CoNi3 (#139); DFT-r2SCAN; density of states within about 0.2 eV of the Fermi level 1.143 states/eV per atom; mean Fermi velocity 2.798 10⁵ m/s; spin polarisation near the Fermi level -76.75 %; largest spin moment on one atom 1.962 μB [experiment: CoNi3 (alloy, Fm-3m): ordered moment 1.9 μB (for Co, neutron diffuse scattering)]
Ti3Ag2Ga (#123); SG4; density of states within about 0.2 eV of the Fermi level 1.067 states/eV per atom
In4PN2Sb (#6); DFT-PBEsol; density of states within about 0.2 eV of the Fermi level 0.159 states/eV per atom
La2NiCu (Amm2), on the lattice of La2PdCu; DFT-r2SCAN; density of states within about 0.2 eV of the Fermi level 0.964 states/eV per atom; mean Fermi velocity 3.262 10⁵ m/s
ZnCu5 (P4/mmm); DFT-PBEsol; density of states within about 0.2 eV of the Fermi level 0.301 states/eV per atom; Drude plasma energy (mean over directions) 8.334 eV; Drude plasma energy (in the basal plane) 8.398 eV; Drude plasma energy (along c) 8.205 eV; resistivity times mean free path, ρλ (mean over directions) 7.485 10⁻¹⁶ Ω m²; resistivity times mean free path, ρλ (in the basal plane) 7.158 10⁻¹⁶ Ω m²
Hf3ZrC2N2 (#25); DFT-HSE06; density of states within about 0.2 eV of the Fermi level 0.157 states/eV per atom
TiPdNiAu (I-4m2); DFT-PBEsol; density of states within about 0.2 eV of the Fermi level 0.397 states/eV per atom; mean Fermi velocity 4.449 10⁵ m/s; shear modulus (Hill average) 77.47 GPa; Young's modulus (Hill average) 205.9 GPa; elastic constant C11 254.5 GPa; elastic constant C12 187.0 GPa
ZrAg3 (#194); DFT-r2SCAN; density of states within about 0.2 eV of the Fermi level 0.794 states/eV per atom
CoPdNi2 (#123); r²SCAN+SOC; density of states within about 0.2 eV of the Fermi level 1.272 states/eV per atom; largest spin moment on one atom 2.139 μB; largest orbital moment on one atom, in size 0.107 μB
Nb5Pd (#65); DFT-HSE06; density of states within about 0.2 eV of the Fermi level 0.644 states/eV per atom
Nb3Au2 (I4/mmm), +2.4% biaxial strain in the (001) plane, other dimensions held; mBEEF; density of states within about 0.2 eV of the Fermi level 0.655 states/eV per atom; energy relative to the unstrained cell 23.54 meV/atom; mean in-plane stress, positive in tension 8.979 GPa
Ba2Cu2In (#71); DFT-r2SCAN; density of states within about 0.2 eV of the Fermi level 0.669 states/eV per atom; Drude plasma energy (mean over directions) 3.475 eV; resistivity times mean free path, ρλ (mean over directions) 18.74 10⁻¹⁶ Ω m²
eta-Ti3N2, pressure: 5 GPa; mBEEF; density of states within about 0.2 eV of the Fermi level 0.351 states/eV per atom
fluorite-type CoSi2, under biaxial strain of +2% in the (001) plane, other dimensions fixed; DFT (LDA); density of states within about 0.2 eV of the Fermi level 0.357 states/eV per atom; mean Fermi velocity 7.288 10⁵ m/s; energy relative to the unstrained cell 12.84 meV/atom; mean in-plane stress, positive in tension 7.771 GPa
ZrPtAg2 (#63); SOGGA; density of states within about 0.2 eV of the Fermi level 0.556 states/eV per atom
Sc2AsTe (#194), (0001) biaxial strain, ε = -1%; TM; density of states within about 0.2 eV of the Fermi level 0.505 states/eV per atom; energy relative to the unstrained cell 2.056 meV/atom; mean in-plane stress, positive in tension -1.335 GPa